Simulation summary

compound	space group	functional	calculated band-gap energy [eV]	observed
Ti3Sn3N8	P-6	HSE06	2.7	-
ZrSSe	P3m1	GW (G₀W₀@PBE)	1.1	ZrSSe (alloy, P-3m1): band gap = 1.32 eV (optical absorption)